Simulation summary

When CdCl<sub>2</sub> (space group Pnnm) (with the lattice vectors of CaCl<sub>2</sub>) is calculated with GGA-PBEsol, the Poisson's ratio (Hill average) is 0.305, the transverse speed of sound in a polycrystal is 1.421 km/s and the elastic Debye temperature is 156.5 K. When half-Heusler TiPtSn is calculated with GGA-PBEsol, the Poisson's ratio (Hill average) is 0.324, the longitudinal speed of sound in a polycrystal is 4.756 km/s, the transverse speed of sound in a polycrystal is 2.429 km/s and the elastic Debye temperature is 301.4 K. When ZrHf<sub>3</sub>N<sub>4</sub> (space group Pm-3m) is calculated with PW91, the Poisson's ratio (Hill average) is 0.254, the longitudinal speed of sound in a polycrystal is 6.301 km/s, the transverse speed of sound in a polycrystal is 3.620 km/s and the elastic Debye temperature is 525.7 K. In experiments on PbTe (Fm-3m) at ambient pressure, the Poisson's ratio is 0.26, the longitudinal speed of sound is 2807 m/s and the Debye temperature is 129 K (from fit of thermal expansion V(T), neutron powder diffraction). In experiments on PbTe (rock-salt, Fm-3m) at ambient pressure, the transverse speed of sound is 1610 m/s, or 1.61 km/s (ultrasonic). We ran GGA-PBEsol on rock-salt PbTe (external pressure of 3 GPa) and found that its Poisson's ratio (Hill average) is 0.274, its longitudinal speed of sound in a polycrystal is 3.362 km/s, its transverse speed of sound in a polycrystal is 1.877 km/s and its elastic Debye temperature is 196.9 K. Experimentally, unstrained SiC (3C, F-43m) has a Debye temperature of 1200 K (300 K). Experimentally, unstrained SiC (cubic, F-43m) has a longitudinal speed of sound of 11.2 km/s. Experimentally, unstrained SiC (phase not stated) has a transverse speed of sound of 7.27 km/s (approximate). Experimentally, unstrained SiC (β, F-43m) has a Poisson's ratio of 0.17. When 3C-SiC (space group F-43m) (-2% uniaxial strain along [110]) is calculated with GGA-PBEsol, the Poisson's ratio (Hill average) is 0.181, the longitudinal speed of sound in a polycrystal is 12.20 km/s, the transverse speed of sound in a polycrystal is 7.613 km/s and the elastic Debye temperature is 1152 K. We ran r²SCAN on NbTiMo<sub>2</sub> (space group Cmmm) and found that its Poisson's ratio (Hill average) is 0.358, its longitudinal speed of sound in a polycrystal is 5.806 km/s, its transverse speed of sound in a polycrystal is 2.727 km/s and its elastic Debye temperature is 360.8 K. When CsI (Pm-3m) is measured, the Poisson's ratio is 0.27 (cubic, 293 K, polycrystal average from single-crystal data), the longitudinal speed of sound is 2.225 km/s (CsCl type, 286 K, Hill average from single-crystal constants, ultrasonic pulse), the transverse speed of sound is 1.276 km/s (CsCl type, 286 K, Hill average of single-crystal elastic constants, ultrasonic pulse) and the Debye temperature is 126 K (CsCl structure, 298 K, from elastic constants). We ran LDA on B2 CsI and found that its Poisson's ratio (Hill average) is 0.252, its longitudinal speed of sound in a polycrystal is 2.459 km/s, its transverse speed of sound in a polycrystal is 1.417 km/s and its elastic Debye temperature is 134.2 K. Experimentally, CsF (Fm-3m) has a Poisson's ratio of 0.323 (NaCl structure, polycrystal, 298 K, Voigt-Reuss-Hill average of single-crystal constants, from single-crystal elastic constants) and a Debye temperature of 245 K (from measurements near half the Debye temperature). We ran revTPSS on rock-salt CsF and found that its Poisson's ratio (Hill average) is 0.273, its longitudinal speed of sound in a polycrystal is 2.634 km/s, its transverse speed of sound in a polycrystal is 1.471 km/s and its elastic Debye temperature is 160.6 K. We ran GGA-PBEsol on half-Heusler VFeSb and found that its Poisson's ratio (Hill average) is 0.340, its longitudinal speed of sound in a polycrystal is 5.709 km/s, its transverse speed of sound in a polycrystal is 2.814 km/s and its elastic Debye temperature is 376.3 K. We ran PET-OMAD-S (machine-learned potential) on rock-salt ScSe and found that its Poisson's ratio (Hill average) is 0.309, its longitudinal speed of sound in a polycrystal is 5.375 km/s, its transverse speed of sound in a polycrystal is 2.826 km/s and its elastic Debye temperature is 348.7 K. When NaCl-type BaTe (+2% (110) biaxial strain) is calculated with GGA-PBEsol, the Poisson's ratio (Hill average) is 0.252, the longitudinal speed of sound in a polycrystal is 3.170 km/s, the transverse speed of sound in a polycrystal is 1.825 km/s and the elastic Debye temperature is 172.2 K. Measurements on InP (F-43m) find a Poisson's ratio of 0.292 (isotropic average of measured elastic constants), a microindentation hardness of 540 kgf/mm², a longitudinal speed of sound of 5.13 km/s (zincblende, 300 K), a transverse speed of sound of 3.1 km/s (zincblende, 300 K) and a Debye temperature of 321 K (zincblende, 300 K). We ran GGA-PBEsol on zinc-blende InP (space group F-43m) and found that its Poisson's ratio (Hill average) is 0.292, its Vickers hardness (empirical estimate) is 4.838 GPa, its longitudinal speed of sound in a polycrystal is 4.790 km/s, its transverse speed of sound in a polycrystal is 2.595 km/s and its elastic Debye temperature is 293.1 K. We ran LDA on zinc-blende BeSe (space group F-43m) (at 8 GPa) and found that its Poisson's ratio (Hill average) is 0.270, its longitudinal speed of sound in a polycrystal is 6.386 km/s, its transverse speed of sound in a polycrystal is 3.583 km/s and its elastic Debye temperature is 479.0 K. In the lab, Ge (Fd-3m) shows a Poisson's ratio of 0.278 (diamond cubic, 125 to 375 K), a longitudinal speed of sound of 5400 m/s (low frequency), a transverse speed of sound of 3.26 km/s and a Debye temperature of 360 K (approximate value). We ran GGA-PBEsol on diamond-cubic Ge (space group Fd-3m) and found that its Poisson's ratio (Hill average) is 0.212, its longitudinal speed of sound in a polycrystal is 4.986 km/s, its transverse speed of sound in a polycrystal is 3.012 km/s and its elastic Debye temperature is 349.5 K. We ran GGA-PBEsol on hexagonal Li<sub>3</sub>P (space group P6<sub>3</sub>/mmc) (+1.5% (11-20) biaxial strain) and found that its Poisson's ratio (Hill average) is 0.156, its longitudinal speed of sound in a polycrystal is 7.459 km/s, its transverse speed of sound in a polycrystal is 4.762 km/s and its elastic Debye temperature is 635.7 K. When WMo<sub>3</sub> (space group P2/m) is calculated with GGA-PBEsol, the Poisson's ratio (Hill average) is 0.299, the longitudinal speed of sound in a polycrystal is 6.093 km/s, the transverse speed of sound in a polycrystal is 3.262 km/s and the elastic Debye temperature is 435.7 K. We ran GGA-PBEsol on CsCdH<sub>3</sub> (space group Pm-3m) and found that its Poisson's ratio (Hill average) is 0.226, its longitudinal speed of sound in a polycrystal is 3.744 km/s, its transverse speed of sound in a polycrystal is 2.228 km/s and its elastic Debye temperature is 296.7 K. When Cs2SnI6 (space group Fm-3m) is calculated with r²SCAN, the Poisson's ratio (Hill average) is 0.273, the longitudinal speed of sound in a polycrystal is 1.949 km/s, the transverse speed of sound in a polycrystal is 1.089 km/s and the elastic Debye temperature is 100.7 K. When zinc-blende BSb is calculated with LDA, the Poisson's ratio (Hill average) is 0.180, the Vickers hardness (empirical estimate) is 13.62 GPa, the longitudinal speed of sound in a polycrystal is 6.058 km/s, the transverse speed of sound in a polycrystal is 3.784 km/s and the elastic Debye temperature is 478.3 K. We ran GGA-PBEsol on double perovskite Cs<sub>2</sub>NaBiCl<sub>6</sub> and found that its Poisson's ratio (Hill average) is 0.281, its longitudinal speed of sound in a polycrystal is 2.989 km/s, its transverse speed of sound in a polycrystal is 1.651 km/s and its elastic Debye temperature is 173.4 K. Experimentally, Ag (Fm-3m) has a Poisson's ratio of 0.379 (298 K), a longitudinal speed of sound of 3600 m/s (typical value), a transverse speed of sound of 1.61 km/s (polycrystal, 295 K) and a Debye temperature of 212 K. We ran GGA-PBEsol on Ag (space group Fm-3m) and found that its Poisson's ratio (Hill average) is 0.364, its longitudinal speed of sound in a polycrystal is 3.914 km/s, its transverse speed of sound in a polycrystal is 1.810 km/s and its elastic Debye temperature is 237.7 K. As measured, BaO (Fm-3m) has a Poisson's ratio of 0.297 (rock salt, 298 K, adiabatic, Hill average of single-crystal constants, ultrasonic pulse), a longitudinal speed of sound of 4.489 km/s (rock salt, 280 K, adiabatic, Hill average of single-crystal constants, ultrasonic pulse), a transverse speed of sound of 2.43 km/s (rock salt, 298 K, adiabatic, Hill average of single-crystal constants, ultrasonic pulse) and a Debye temperature of 290.9 K (rock salt, 298 K, from elastic constants, Hill average of single-crystal elastic constants, ultrasonic pulse). We ran GGA-PBE on rock-salt BaO and found that its Poisson's ratio (Hill average) is 0.282, its longitudinal speed of sound in a polycrystal is 4.454 km/s, its transverse speed of sound in a polycrystal is 2.453 km/s and its elastic Debye temperature is 292.2 K. We ran GGA-PBEsol on PdAs<sub>2</sub> (space group Pa-3) and found that its Poisson's ratio (Hill average) is 0.314, its longitudinal speed of sound in a polycrystal is 5.064 km/s, its transverse speed of sound in a polycrystal is 2.636 km/s and its elastic Debye temperature is 335.2 K. Experimentally, V3Si (Pm-3n) has a Poisson's ratio of 0.298, a longitudinal speed of sound of 7.116 km/s (ultrasonic), a transverse speed of sound of 3.82 km/s (by ultrasound) and a Debye temperature of 330 K. When A15 V3Si (space group Pm-3n) is calculated with GGA-PBEsol, the Poisson's ratio (Hill average) is 0.406, the longitudinal speed of sound in a polycrystal is 6.659 km/s, the transverse speed of sound in a polycrystal is 2.651 km/s and the elastic Debye temperature is 384.5 K. Experiment gives RbCl (Fm-3m) a Poisson's ratio of 0.297 (isotropic average of measured elastic constants), a longitudinal speed of sound of 3.093 km/s (NaCl structure, polycrystal, derived from elastic constants and density, VRH average), a transverse speed of sound of 1.657 km/s (NaCl structure, polycrystal, derived from elastic constants and density, VRH average) and a Debye temperature of 165 K (calorimetric, limit T to 0 K). We ran GGA-PBEsol on rock-salt RbCl (space group Fm-3m) and found that its Poisson's ratio (Hill average) is 0.284, its longitudinal speed of sound in a polycrystal is 3.115 km/s, its transverse speed of sound in a polycrystal is 1.712 km/s and its elastic Debye temperature is 173.6 K. In the lab, BN (F-43m) shows a Poisson's ratio of 0.12 (cubic, polycrystal, 298 K), a Knoop hardness of 4700 kgf/mm², or 46.09 GPa (cubic, HK 50), a longitudinal speed of sound of 16000 m/s (zinc blende, orientational average, inelastic X-ray scattering), a transverse speed of sound of 11200 m/s (zinc blende, orientational average, inelastic X-ray scattering) and a Debye temperature of 1700 K (zincblende, derived from infrared spectrum, infrared spectroscopy). We ran GGA-PBEsol on BN (space group F-43m) and found that its Poisson's ratio (Hill average) is 0.123, its Vickers hardness (empirical estimate) is 58.84 GPa, its longitudinal speed of sound in a polycrystal is 16.07 km/s, its transverse speed of sound in a polycrystal is 10.54 km/s and its elastic Debye temperature is 1905 K. When CsBr (Pm-3m) is measured, the Poisson's ratio is 0.262 (CsCl type, single crystal, 298 K, Hill average of single-crystal constants, ultrasonic pulse), the longitudinal speed of sound is 2.491 km/s (CsCl type, single crystal, 286 K, Hill average of single-crystal constants, ultrasonic pulse), the transverse speed of sound is 1.393 km/s (CsCl structure, polycrystal, derived from elastic constants and density, VRH average) and the Debye temperature is 151 K. We ran GGA-PBEsol on B2 CsBr and found that its Poisson's ratio (Hill average) is 0.250, its longitudinal speed of sound in a polycrystal is 2.487 km/s, its transverse speed of sound in a polycrystal is 1.435 km/s and its elastic Debye temperature is 140.7 K. When KH (space group Fm-3m) is calculated with GGA-PBE, the Poisson's ratio (Hill average) is 0.195, the longitudinal speed of sound in a polycrystal is 4.408 km/s, the transverse speed of sound in a polycrystal is 2.712 km/s and the elastic Debye temperature is 312.7 K. When TiC (Fm-3m) at ambient pressure is measured, the Poisson's ratio is 0.19 (bulk value), the longitudinal speed of sound is 10.09 km/s (ceramic, 96% dense, pulse-echo ultrasonic), the transverse speed of sound is 6.1 km/s (ceramic, 96% dense, pulse-echo ultrasonic) and the Debye temperature is 940 K (from elastic constants). When rock-salt TiC (external pressure of 3 GPa) is calculated with GGA-PBEsol, the Poisson's ratio (Hill average) is 0.219, the longitudinal speed of sound in a polycrystal is 10.30 km/s, the transverse speed of sound in a polycrystal is 6.181 km/s and the elastic Debye temperature is 951.9 K. When L12 ScGa3 (space group Pm-3m) is calculated with GGA-PBEsol, the Poisson's ratio (Hill average) is 0.277, the longitudinal speed of sound in a polycrystal is 4.749 km/s, the transverse speed of sound in a polycrystal is 2.636 km/s and the elastic Debye temperature is 342.7 K. We ran GGA-PBEsol on Heusler NbRu<sub>2</sub>Al (external pressure of 9 GPa) and found that its Poisson's ratio (Hill average) is 0.294, its longitudinal speed of sound in a polycrystal is 7.013 km/s, its transverse speed of sound in a polycrystal is 3.788 km/s and its elastic Debye temperature is 523.8 K. When AlB<sub>3</sub>N<sub>4</sub> (space group P-43m) is calculated with GGA-PBEsol, the Poisson's ratio (Hill average) is 0.193, the Vickers hardness (empirical estimate) is 36.83 GPa, the longitudinal speed of sound in a polycrystal is 13.65 km/s, the transverse speed of sound in a polycrystal is 8.419 km/s and the elastic Debye temperature is 1448 K.